At the AM05 level, Sc2Ga3AlN6 in Cm shows a cell volume per atom of 12.3 Å³/atom.
According to SevenNet-0 (machine-learned potential), Pt3ZnO6 in Cmmm has a cell volume per atom of 11.7 Å³/atom.
At the PBE+D3(BJ) level, SbNbO4 in Pmn2_1 shows a cell volume per atom of 15.3 Å³/atom. In experiments on SbNbO4 (Pna21), the volume is 13.47 Å³/atom (diffraction).
At the PET-OMAD-S+D3(BJ) (machine-learned potential) level, ordered SnS1.5Se0.5 in Cm shows a cell volume per atom of 21.7 Å³/atom.
At the DFT-PBEsol level, Ti2PtNiSi2 in P2_1/m shows a cell volume per atom of 13.7 Å³/atom.
At the SevenNet-l3i5 (machine-learned potential) level, Hf4Ni7Ge6 in Im-3m shows a cell volume per atom of 14.1 Å³/atom.
At the DFT-PBEsol level, platinum digermanide in Pnnm shows a cell volume per atom of 17.5 Å³/atom. When it is measured, the volume is 17.39 Å³/atom (diffraction).
According to optB88-vdW, sudovikovite (platinum diselenide) has a cell volume per atom of 21.7 Å³/atom. As measured, it has a volume of 20.18 Å³/atom (diffraction).
According to DFT (r2SCAN), Ga2NAs in Pmn2_1 has a cell volume per atom of 16.3 Å³/atom.
According to optB88-vdW, Cs2TiBrCl5 in I4mm has a cell volume per atom of 30.2 Å³/atom.
According to EAM (force field), W5Mo2 in C2/m has a cell volume per atom of 15.9 Å³/atom.
According to DFT-PBEsol, YScTa2O8 in P2 has a cell volume per atom of 12.0 Å³/atom.